First-principles data

We ran hybrid DFT (HSE06) on trigonal Nd2 O2 S1 (#164) and found that its mean atomic volume is 19 Å³/atom. Experiment gives it a volume of 18.31 Å³/atom (diffraction).
When orthorhombic Bi1 Hf1 Ni1 (#51) is calculated with DFT (r2SCAN), the magnetic moment is 0.0 μB/atom.
We ran DFT (r2SCAN) on the (310) surface plane of orthorhombic Al2 In1 N3 (#36) and found that its surface energy per unit area is 2.0 J/m2.
We ran r2SCAN+U, with HSE06's ε∞ on trigonal Al1 Ba2 F11 V2 (#145) and found that its ε<sub>s</sub> is 10.
When trigonal As2 Te1 (#164) is calculated with r2SCAN+D4 (remark: only rough, in a semimetal), the ratio of the second-largest to the largest principal plasma energy is 1.
When tetragonal Be1 Te2 Zn1 (#115) is calculated with Boltzmann equation in r2SCAN, the coherence fraction κ<sub>C</sub>/(κ<sub>P</sub> + κ<sub>C</sub>) at room temperature from r2SCAN BTE calculations is 0.20 %, the lattice thermal conductivity anisotropy κ<sub>max</sub>/κ<sub>min</sub> at room temperature (r2SCAN) is 1.2, the lowest directional κ<sub>L</sub> at room temperature (r2SCAN) is 17.66 W/m-K, the average frequency-normalised phonon broadening at room temperature at the r2SCAN level is 0.5 % and the average κ<sub>L</sub> at room temperature (BTE, r2SCAN) is 20.06 W/m-K.
We ran Boltzmann equation in PET-MAD, on a structure that the potential relaxed and DFT didn't on cubic Cd1 Te1 (#216) (temperature: 300) and found that its off-diagonal fraction κ<sub>OD</sub>/κ<sub>L</sub> at room temperature (phonon Boltzmann transport, MLFF) is 2.10 %, its relative contribution of four-phonon processes to the scattering of heat-carrying modes at room temperature, from the Boltzmann transport equation with a machine-learned potential is 37.3 %, its MFP below which phonons contribute 50% of κ<sub>lat</sub> at room temperature (ML potential, BTE) is 174.1 nm, its κ<sub>L</sub> along a at room temperature (MLIP, BTE) is 5.61 W/m-K, its lattice thermal conductivity along the b axis at room temperature from the Boltzmann transport equation with a machine-learning potential is 5.61 W/m-K and its c-axis lattice thermal conductivity at room temperature from the Boltzmann transport equation with a machine-learned potential is 5.61 W/m-K. As measured, it has a thermal conductivity of 5.9 W/(m K) (300 K) and a thermal conductivity of 5.85 W/(m K) (sphalerite, 300 K).
We ran HSE06, on the structure from r2SCAN+U on Mg2NiNb2O8 (C2/c) and found that its high-frequency dielectric constant is 4.15.
We ran DFT (r2SCAN) on Pt2MnSi (Pmmm) and found that its width of the photon-energy interval showing hyperbolic behaviour is 0.00 eV, its chroma C* is 4, its CIELAB lightness is 77, its a* (redness/greenness) is 3, its b* is 2 and its minimum ħω_p over polarizations is 3.34 eV.
When orthorhombic Nb1 Si2 (#63) is calculated with DFT (r2SCAN), the modulus of rigidity is 91 GPa and the elastic modulus (E) is 230 GPa. In the lab, Nb1 Si2 (P6222) shows a shear modulus of 153.2 GPa (single crystal, resonant ultrasound spectroscopy) and a Young's modulus of 362.8 GPa (single crystal, resonant ultrasound spectroscopy).
We ran DFT (r2SCAN) on hexagonal Cu1 Ge1 Li1 (#187) and found that its magnetic moment is 0.0 μB/atom.
When tetragonal Ba1 Br4 Cs2 (#122) is calculated with a thermal average over PBEsol's bands (fitted to HSE06's), the n-type conductivity effective mass from HSE06 bands is 0.354 mₑ.
We ran r2SCAN+rVV10 on ZB GaAs and found that its a-axis lattice thermal conductivity at room temperature (r2SCAN, phonon BTE) is 45.97 W/m-K, its BTE-calculated b-direction phonon thermal conductivity κ<sub>ph</sub> at room temperature in r2SCAN is 45.97 W/m-K, its κ<sub>L</sub> along c at room temperature (r2SCAN-BTE) is 45.97 W/m-K, its Λ at κ<sub>cum</sub>/κ<sub>L</sub> = 0.5 (r2SCAN phonon BTE, 300 K) is 214.7 nm, its isotopically pure average lattice thermal conductivity at room temperature (r2SCAN, BTE) is 46.99 W/m-K and its four-phonon scattering fraction for heat-carrying modes at room temperature from the Boltzmann transport equation with r2SCAN is 10.3 %. As measured, it has a thermal conductivity of 0.44 W/(cm K), or 44 W/(m K) (zincblende, 300 K) and a thermal conductivity of 46 W/(m K) (typical value).
When the (116) surface of ZnSnSb2 (I-42d) is calculated with DFT (r2SCAN), the surface energy per unit area is 0.6 J/m2.
When monoclinic Ag2 Ge1 Mg1 O4 (#7) is calculated with DFT (r2SCAN), the magnetic moment is 0.0 μB/atom.
We ran r2SCAN's bands fitted to HSE06's (with spin-orbit coupling) on tetragonal Ge1 Mg1 P2 (#122) and found that its E<sub>CBM</sub> − E<sub>VBM</sub> of the bands used (HSE06+SOC) is 2.07 eV.
When wurtzite AlN (P63mc) is calculated with DFT (r2SCAN), the electron-phonon coupling strength calculated with r2SCAN at a hole concentration of 0.1 per atom is 0.34, the logarithmic average phonon frequency ω<sub>log</sub> at 0.1 holes per atom in r2SCAN is 34.9 meV, the anisotropic T<sub>c</sub> at a doping of 0.1 holes per atom (r2SCAN) is 0.5 K and the superconducting critical temperature T<sub>c</sub> at a hole concentration of 0.1 per atom in r2SCAN is 0.4 K.
When the (102) surface of chalcopyrite MgSnAs2 (I-42d) is calculated with DFT (r2SCAN), the surface energy per unit area is 0.7 J/m2.
We ran hybrid DFT (HSE06) on MgSb2O6 (P-31m) (temperature: 300) and found that its HSE06 BTE lattice thermal conductivity κ<sub>L</sub> in the best-conducting direction at room temperature is 14.25 W/m-K, its directionally averaged lattice thermal conductivity κ<sub>L</sub> of the isotopically pure crystal at room temperature from the HSE06 phonon BTE is 11.83 W/m-K, its four-phonon scattering fraction for heat-carrying phonons at room temperature (BTE, HSE06) is 5.4 %, its Λ<sub>50</sub> at room temperature (phonon BTE, HSE06) is 39.6 nm, its lattice contribution to the a-axis thermal conductivity at room temperature (HSE06 + BTE) is 14.25 W/m-K and its lattice thermal conductivity along the b axis at room temperature from the Boltzmann transport equation with HSE06 is 14.25 W/m-K.
When the (100) surface plane of cubic Ge1 S2 (#227) is calculated with DFT (r2SCAN), the ionization potential (IP) is 6.3 eV.
When LiTa3O8 (C2/c) is calculated with r2SCANh, the ΔE<sub>f</sub> is -3.1 eV per atom.
We ran hybrid DFT (HSE06) on double perovskite Ba<sub>2</sub>YSbO<sub>6</sub> (remark: without LO-TO splitting) and found that its highest-frequency Γ mode without LO–TO splitting is 773 cm-1.
When the (010) surface of Mg2CdSe3 (Cc) is calculated with r2SCAN+rVV10, the ionization potential (IP) is 6.5 eV.
When orthorhombic F2 Ga2 Ge1 O4 (#62) is calculated with hybrid DFT (HSE06), the ΔE<sub>f</sub> is -2.2 eV per atom.
When cubic ordered Mg<sub>0.75</sub>Zn<sub>0.25</sub>O (#221) is calculated with hybrid DFT (HSE06), the mean atomic volume is 9 Å³/atom.
When LiFe2 (Fd-3m) is calculated with DFT (r2SCAN), the ΔE<sub>f</sub> is 0.4 eV per atom.
We ran hybrid DFT (HSE06) on Na2TeO3 (P-3) and found that its calculated band-gap energy is 4.6 eV.
We ran r2SCAN+rVV10 on monoclinic Bi4 Sb3 Te1 (#6) and found that its intraband plasma frequency for a-axis polarisation is 4.29 eV, its plasma frequency ω<sub>p</sub> along b is 4.74 eV, its ω<sub>p</sub> (E ∥ c) is 5.96 eV and its maximum plasma frequency over all directions is 6.05 eV.
We ran HSEsol, of the electrons alone, at long wavelengths on tetragonal Al2 Ge1 Te1 (#122) and found that its double refraction is 0.024 and its index of refraction is 3.143.
When Ba8In8O19 (Cm) is calculated with r2SCAN+rVV10, the modulus of rigidity is 42 GPa and the elastic modulus (E) is 111 GPa.
We ran r2SCAN+rVV10 on the (100) surface plane of orthorhombic Mg1 Rb2 Te2 (#72) and found that its surface energy per unit area is 0.3 J/m2.
When the (11-2) surface plane of triclinic Bi14 O24 W1 (#1) is calculated with DFT (r2SCAN), the surface energy per unit area is 0.2 J/m2.